| Formula | Space group | System | experiment | Functional | Remark | Result |
|---|---|---|---|---|---|---|
| trigonal Zn2SSe | P3m1, no. 156 | ε_biax = -2.4% in the (0001) plane | - | HSE06@PBE | - | calculated E_gap 2.5 eV |
| tetragonal Zn5Se2Te3 | I-4m2, no. 119 | - | - | Stillinger-Weber (force field) | - | cell volume per atom 26 A^3/atom |
| In2Sb2STe5 | - | sheet | - | DFT-PBE | - | ⟨dNN⟩ 2.839 angstrom; thickness d from the bottommost to the topmost atom 7.434 angstrom; a-axis lattice constant 4.231 angstrom; b-axis lattice constant 7.395 angstrom; average of the 6 shortest interatomic distances from the In site 3.109 angstrom |
| YTaTe4 | P-6m2 | at 1.5 GPa | - | DFT-PBE | - | cell volume per atom 30 A^3/atom |
| tetragonal Hf2LaNaO6 | I-42m, no. 121 | - | - | DFT-PBEsol | - | calculated E_gap 4.0 eV |
| β-tritin tetranitride | - | - | - | PBEsol+D3 | - | formation energy from the elements 0.1 eV per atom |
| B2 MgAu | Pm-3m | +1.5% biaxial strain in the (111) plane | - | PET-OMat-S (machine-learned potential) | - | strain energy 3.948 meV/atom; mean in-plane normal stress in the tension-positive convention 2.285 GPa |
| rhombohedral Ir9Gd4Si5 | R-3m, no. 166 | - | - | PBE+U | - | cell volume per atom 17 A^3/atom |
| orthorhombic Nb2ZrN3 | Immm, no. 71 | ε_biax = -2% in the (001) plane | - | DFT-r2SCAN | - | a-axis lattice constant 3.089 angstrom; b-axis lattice constant 4.351 angstrom; c-axis length 9.821 angstrom; theoretical density 8.029 g/cm^3; ⟨dNN⟩ 2.183 angstrom; shortest Zr nearest-neighbour distance 2.175 angstrom |
| SiGe | R-3m | - | - | GW (G0W0 from PBE) | - | calculated Eg^dir 1.419 eV |
| tetragonal ZrHfSr2O6 | P4/mcc, no. 124 | - | - | DFT-PBE | - | calculated E_gap 3.9 eV |
| tetragonal ScLaSrO4 | I4mm, no. 107 | with the lattice vectors of SrLaAlO4 | - | DFT-PBEsol | - | ⟨dNN⟩ 2.076 angstrom; average of the 6 shortest interatomic distances from the Sc site 1.985 angstrom |
| trigonal Pt3Zr2S2Se8 | P-3m1, no. 164 | - | - | GFN1-xTB (tight binding) | doubtful: it relaxed to a cell whose proportions differ from the given one's by over 8% | cell volume per atom 20 A^3/atom |
| orthorhombic IrTaS4 | Pmn21, no. 31 | (001)-plane biaxial strain: +1.6%, cell clamped out of plane | - | PET-MAD-S 1.6+D3(BJ) (machine-learned potential) | - | strain energy 6.561 meV/atom; mean in-plane normal stress in the tension-positive convention 3.311 GPa |
| L11 PtCo | - | spin-polarized, FM | PtCo (P4/mmm): ordered moment 1.7 μB (for Co, on a powder) | RPBE | - | density of states within about 0.4 eV of the Fermi energy 1.102 states/eV per atom; spin polarization ratio near the Fermi energy -64.63 %; maximum atom-resolved spin moment 1.893 μB |
| BaAgV2F11 | I4/m | - | - | PBE+U | - | a-axis lattice constant 8.120 angstrom; c-axis length 11.69 angstrom |
| hexagonal AgPtLa2Ge2 | P-6m2, no. 187 | - | - | LAK | - | density of states within about 0.2 eV of the Fermi energy 0.424 states/eV per atom |
| tetragonal LiSbS2 | I41/amd, no. 141 | - | - | DFT-PBEsol | - | total-energy difference E − E_P3m1 -124.6 meV/atom |
| Mg4H2O5 | P-3m1 | +1% uniaxial strain along [1-100] | - | PBE+D3(BJ) | - | mean strain normal to the load axis -0.188 % |
| orthorhombic PbSiO4 | Cmmm, no. 65 | with the lattice vectors of HfSiO4 | - | DFT-PBE | - | calculated E_gap 0.7 eV |
| hexagonal Ga2InP3 | P63mc, no. 186 | - | - | DFT-PBE | - | bulk modulus B0 69 GPa |
| trigonal NbVN2 | P3m1, no. 156 | - | - | MACE-MPA-0 (machine-learned potential) | doubtful: it relaxed to a cell whose proportions differ from the given one's by over 8% | bulk modulus B0 177 GPa |
| trigonal Cd3HgS3Se | P3m1, no. 156 | with the lattice vectors of HgZn3S3Se | - | DFT-PBE | without LO-TO splitting | maximum zone-center phonon frequency (no LO-TO splitting) 359 cm-1 |
| hexagonal PbCuPd2 | P-6m2, no. 187 | under 4 GPa | - | r²SCAN+rVV10 | - | density of states within about 0.2 eV of the Fermi energy 0.520 states/eV per atom |